First-principles data

intermetallic Mn6PtAl (Pm-3, No. 200); r²SCAN; net magnetization 2.8 Bohr magnetons per atom
BrF2Na (R-3m, No. 166), P = 10 GPa; r²SCAN (remark: doubtful); hole conductivity effective mass (directional harmonic mean) 0.876 m₀
ordered Ga0.8Al0.2P (I-4m2, No. 119), P = 1.5 GPa; TASK; median ħω of optical transitions 5.729 eV
TiFe2In (P4/mmm); HSE06 (remark: doubtful); net magnetization 0.8 Bohr magnetons per atom
Al4CdSb4Se (R3m, No. 160); PET-MAD-S 1.6 (machine-learned potential); volume per atom 29 Å³/atom
ordered NaLiMg0.5Zn0.5Te2 (Cm, No. 8); HSE06; shortest center-to-vertex distance in the Na coordination polyhedron 3.121 angstrom; first-shell Na bond distance (max.) 3.641 angstrom
CV2 (P-3m1, No. 164); r2SCAN+rVV10; volume per atom 11 Å³/atom; vs expt.: CV2 (Pbcn): volume = 10.99 Å³/atom (diffraction)
ZnO2 (zinc peroxide) (P4_2/mnm, No. 136); TASK; electronic density of states near the Fermi level (within about 0.2 eV) 0.768 states/eV per atom
Ba4As2S (Fd-3m); GLLB-SC; computed minimum direct band gap 2.578 eV
intermetallic LaYIr2Zn (Pmmn, No. 59), P = 3 GPa; r²SCAN; volume per atom 20 Å³/atom
C3NNb6 (R3, No. 146); PET-MAD-S 1.6 (machine-learned potential); isotropic shear modulus μ (Hill approximation) 114.0 GPa; E_VRH 292.6 GPa; single-crystal elastic constant C11 365.6 GPa; single-crystal elastic constant C12 141.8 GPa; single-crystal elastic constant C13 164.3 GPa; single-crystal elastic constant C33 353.8 GPa
intermetallic BaIrGa6 (P4/mmm, No. 123); SG4; volume per atom 20 Å³/atom
barium gold hafnium selenide BaAu2HfSe4 (I222, No. 23), at the lattice parameters of BaAg2HfSe4; HSE06; computed bandgap energy 1.3 eV
aluminum selenide AlSe2 (Pa-3, No. 205); LDA; electronic density of states near the Fermi level (within about 0.4 eV) 0.611 states/eV per atom
ordered In0.125Ga0.375Al0.5As (R3m, No. 160); r²SCAN; volume per atom 23 Å³/atom
AlAsHNa (P6_3mc, No. 186); EV93; electron band mass 0.36 m₀
CrRh2Pb (I4/mmm), +2% biaxial strain in the (001) plane, other dimensions held; PBEsol+DMFT; maximum PM-phase persistent d-shell moment 3.918 μB; max. instantaneous d moment 4.079 μB
ScSiSe3 (R-3), +4.5% biaxial strain in the (0001) plane, other dimensions held; PET-MAD-S 1.6+D3(BJ) (machine-learned potential); energy relative to the unstrained structure 37.37 meV/atom; half-trace of the in-plane stress tensor (compression negative) 5.129 GPa
As2CV2 (R-3m, No. 166), under biaxial strain of +1.5% in the (0001) plane; r2SCAN+D3(BJ); lattice parameter a 3.013 angstrom; lattice constant c 28.28 angstrom; ρ 5.907 g/cm^3; mean NN distance 2.262 angstrom; shortest center-to-vertex distance in the As coordination polyhedron 2.579 angstrom; first-shell As bond distance (max.) 2.579 angstrom
intermetallic TiOsFeAl (F-43m, No. 216), under biaxial strain of +3.6% in the (001) plane; PBEsol+DMFT; maximum PM-phase persistent d-shell moment 0.746 μB; max. instantaneous d moment 1.884 μB; QP mass enhancement 1.597
barium uranium lithium sulfide Ba2ULi2S5 (C2/m, No. 12); HSE06; largest on-site spin moment 2.051 μB
CaMnNa2O8P2 (P-3m1, No. 164); r²SCAN; computed bandgap energy 3.3 eV
NiSe2 (nickel diselenide) (C2/m, No. 12); r²SCAN; lattice parameter a 18.29 angstrom; b lattice parameter 3.581 angstrom; lattice constant c 4.922 angstrom; ρ 6.695 g/cm^3; mean NN distance 2.401 angstrom; conventional-cell β 90.05 degrees; vs expt.: NiSe2 (penroseite, Pa-3): density = 6.7 g/cm³ (from X-ray cell)
strontium chromium tantalum oxide Sr2CrTaO6 (P4/mcc, No. 124); evGW0@r2SCAN (remark: not the ground state); strong optical absorption onset E_onset at 10 μm⁻¹ 4.677 eV; reflectivity at 589 nm 13.05 %; n at 589 nm 2.131; Im(ñ) at 589 nm 0.000; n at 193 nm 2.500; Im(ñ) at 193 nm 0.639
Br2ClRb3 (P-3m1, No. 164); r²SCAN; bulk elastic modulus 15 GPa
NbPt3 (Pmmn), -1% biaxial strain in the (001) plane; GGA-PBEsol; electronic density of states near the Fermi level (within about 0.2 eV) 0.604 states/eV per atom; energy relative to the unstrained structure 4.915 meV/atom; half-trace of the in-plane stress tensor (compression negative) -5.004 GPa
CaGdSeS (P4mm); GGA-PBEsol (remark: not the ground state); frequency of the lowest Γ-point optical mode (negative values denote imaginary frequencies) 51.71 cm^-1
UMn2Ge2 (I4/mmm); LDA; volume per atom 15 Å³/atom; vs expt.: volume = 17.12 Å³/atom (diffraction)
CaZnIn (C2/m); SOGGA; computed bandgap energy 0.0 eV
cesium gallium selenide CsGaSe3 (Cc, No. 9); HSE06; volume per atom 35 Å³/atom; vs expt.: CsGaSe3 (P21/c): volume = 32.34 Å³/atom (diffraction)
Cd2Cu4S5Se (P3m1); PET-OMat-S (machine-learned potential); bulk elastic modulus 66 GPa
iron palladium sulfide FePdS2 (P-6m2, No. 187), P = 8 GPa; HISS; electronic density of states near the Fermi level (within about 0.2 eV) 0.251 states/eV per atom